Simulation summary

Calculations on chromium iridium oxide (CrIrO4) (Cmmm) with r2SCAN yield an E_f of -1.58 eV per atom.
Calculations on the Sm-Cu-Cd compound Sm2Cu2Cd (P4/mbm) with r2SCAN yield an E_f of -0.29 eV per atom.
With r²SCAN+U, we obtain for lithium vanadium fluoride (LiVF3) (R3c) an E_f of -3.05 eV per atom.
With r2SCAN, we obtain for TiGeSb (P4/nmm) an E_f of -0.45 eV per atom.
With rev-vdW-DF2, we obtain for Sb2S (P-3m1) an E_f of -0.13 eV per atom.
Calculations on La2NiMnO6 (P21/c) with r2SCAN yield an E_f of -2.84 eV per atom.
Calculations on strontium telluride (Sr4Te3) (Pm-3m) with r2SCAN yield an E_f of -1.66 eV per atom.
With optB86b-vdW, we obtain for AgCu2SbS4 (Pmn21) an E_f of -0.19 eV per atom.
Calculations on SbTeS4 (P2/m) with rev-vdW-DF2 yield an E_f of -0.05 eV per atom.
With r2SCAN, we obtain for the Sr-Rh-Bi compound SrRhBi (P21/c) an E_f of -0.64 eV per atom.
Experimentally, PdAu3 (alloy, Fm-3m) has a formation enthalpy of -32 kJ/mol, or -0.082 eV/atom (298 K, direct reaction calorimetry). Calculations on PdAu3 (I4/mmm) with r²SCAN+rVV10 yield an E_f of -0.09 eV per atom.
With r²SCAN+rVV10, we obtain for calcium cadmium selenide (CaCd3Se4) (I-42m) an E_f of -1.02 eV per atom.
With HSE06, we obtain for magnesium mercury zinc oxide (Mg14HgZnO16) (P4/mmm) an E_f of -2.49 eV per atom.
With HSE06, we obtain for gallium aluminum arsenide (Ga7AlAs8) (F-43m) an E_f of -0.47 eV per atom.
With r2SCAN, we obtain for sodium copper zirconium sulfide (NaCuZrS3) (Pnma) an E_f of -1.41 eV per atom.
With HSEsol, we obtain for CuGa3Sb2Te2 (P-4m2) an E_f of -0.31 eV per atom.
With r2SCAN, we obtain for GdBN2 (R-3c) an E_f of -1.59 eV per atom.
Calculations on sodium indium oxide (Na3InO3) (P21/c) with r2SCAN yield an E_f of -1.62 eV per atom.
With r²SCAN+rVV10, we obtain for Bi4In2S9 (P-3c1) an E_f of -0.50 eV per atom.
With r2SCAN, we obtain for CsSbSe2 (P21/c) an E_f of -0.84 eV per atom.
With r2SCAN, we obtain for terbium scandium sulfide (TbScS3) (Pnma) an E_f of -2.31 eV per atom.
With r²SCAN+rVV10, we obtain for LaGaSe2 (Pm) an E_f of -1.61 eV per atom.
Calculations on Ca5Sb3 (P63/mcm) with r2SCAN yield an E_f of -1.18 eV per atom.
Calculations on terbium iron silicide (TbFe4Si2) (Pnnm) with r2SCAN yield an E_f of -0.39 eV per atom.
With r2SCAN, we obtain for the Nd-Ni-Cd compound Nd2Ni2Cd (P4/mbm) an E_f of -0.33 eV per atom.
With HSE06+D3, we obtain for Ba3Sc(CO3)F7 (Cmcm) an E_f of -3.61 eV per atom.
Calculations on the Hf-Bi compound Hf5Bi4 (I4/m) with r²SCAN+rVV10 yield an E_f of -0.23 eV per atom.
Calculations on palladium thallium antimonide (Pd3Tl2Sb) (Cmcm) with r2SCAN yield an E_f of -0.29 eV per atom.
Calculations on pyrite-type MgSe2 (Pa-3) with r2SCAN yield an E_f of -0.99 eV per atom.
Calculations on cadmium hydroxybromide (P63mc) with HSE06+D3 yield an E_f of -1.08 eV per atom.
Calculations on LiSb2Te4 (R-3m) with optB86b-vdW yield an E_f of -0.28 eV per atom.
Calculations on the Sr-Sn compound Sr2Sn (Pnma) with r²SCAN+rVV10 yield an E_f of -0.77 eV per atom.